Compound & Symmetry & System & Theory & Result & measured \\
\hline
CoIn2 & Fddd & -1.5% axial strain in the [001] direction & DFT-r2SCAN & cell length a 5.185 Å; lattice parameter b 9.508 Å; unit-cell edge length c 17.42 Å; crystal density 8.926 g/cm³; mean nearest-neighbour (NN) spacing 2.647 Å; minimum distance from Co to its nearest neighbors 2.633 Å & CoIn2 (Fddd): a = 5.3, b = 9.405, c = 17.858 Å (295 K, X-ray diffraction, on the paper's own axes); unstrained CoIn2 (CuMg2 type, Fddd): density = 8.68 g/cm³ \\
Ti3Sn & Pm-3m & - & DFT-r2SCAN & cell length a 4.157 Å; crystal density 6.064 g/cm³; mean nearest-neighbour (NN) spacing 2.939 Å & Ti3Sn (P63/mmc): density = 6 g/cm³ \\
RuInO4 & P21/c & biaxial ε∥ = +1.5%, (001) plane & DFT-r2SCAN & cell length a 5.770 Å; lattice parameter b 4.829 Å; unit-cell edge length c 5.550 Å; crystal density 6.444 g/cm³; mean nearest-neighbour (NN) spacing 1.972 Å; minimum distance from O to its nearest neighbors 1.924 Å & - \\
ZrMn2Pd9 & P4/mmm & - & DFT-PBEsol & cell length a 3.904 Å; unit-cell edge length c 11.62 Å; crystal density 10.86 g/cm³; mean nearest-neighbour (NN) spacing 2.725 Å & - \\
Cs4CdZnGe2 & C2/m & -3% biaxial strain in the (001) plane & DFT-r2SCAN & cell length a 7.917 Å; lattice parameter b 11.34 Å; unit-cell edge length c 6.960 Å; crystal density 4.544 g/cm³; mean nearest-neighbour (NN) spacing 3.127 Å; minimum distance from Ge to its nearest neighbors 2.400 Å & - \\
C10H6F2N4 & P-1 & - & HSE06+D3 & cell length a 5.144 Å; lattice parameter b 8.557 Å; unit-cell edge length c 11.09 Å; crystal density 1.591 g/cm³; mean nearest-neighbour (NN) spacing 1.186 Å & a = 5.217, b = 8.701, c = 11.145 Å (single crystal, 293 K, single-crystal X-ray diffraction, on the paper's own axes) \\
hcp Co & P63/mmc & - & DFT-PBEsol & cell length a 2.452 Å; unit-cell edge length c 3.961 Å; crystal density 9.489 g/cm³; mean nearest-neighbour (NN) spacing 2.435 Å; minimum distance from Co to its nearest neighbors 2.435 Å; longest center-to-vertex distance in the Co coordination polyhedron 2.452 Å & a = 2.507, c = 4.069 Å (hexagonal), density = 8.85 g/cm³ (ε, hexagonal) \\
LaYbH2O4 & Pm & - & DFT-HSE06 & cell length a 4.330 Å; lattice parameter b 3.722 Å; unit-cell edge length c 6.147 Å; crystal density 6.681 g/cm³; mean nearest-neighbour (NN) spacing 1.622 Å; conventional-cell β 108.5 degrees & - \\
CuAuLi8 & I41/a & biaxial ε∥ = -1%, (001) plane & DFT-r2SCAN & cell length a 8.713 Å; unit-cell edge length c 8.347 Å; crystal density 3.313 g/cm³; mean nearest-neighbour (NN) spacing 2.694 Å; minimum distance from Au to its nearest neighbors 2.734 Å; longest center-to-vertex distance in the Au coordination polyhedron 2.817 Å & - \\
Ta2SiSeTe & P3m1 & +1% axial strain in the [1-100] direction & r²SCAN+D3(BJ) & cell length a 3.660 Å; unit-cell edge length c 9.390 Å; crystal density 9.147 g/cm³; mean nearest-neighbour (NN) spacing 2.594 Å; minimum distance from Te to its nearest neighbors 2.830 Å; longest center-to-vertex distance in the Te coordination polyhedron 2.837 Å & - \\
CrV3P4 & Pm & - & DFT-r2SCAN & cell length a 5.436 Å; lattice parameter b 3.154 Å; unit-cell edge length c 6.061 Å; crystal density 5.253 g/cm³; mean nearest-neighbour (NN) spacing 2.320 Å; conventional-cell β 90.27 degrees & - \\
Zn3In2Se6 & R3 & +1.5% axial strain in the [11-20] direction & DFT-HSE06 & cell length a 7.035 Å; unit-cell edge length c 19.98 Å; crystal density 5.181 g/cm³; mean nearest-neighbour (NN) spacing 2.486 Å; minimum distance from Se to its nearest neighbors 2.409 Å; longest center-to-vertex distance in the Se coordination polyhedron 2.639 Å & - \\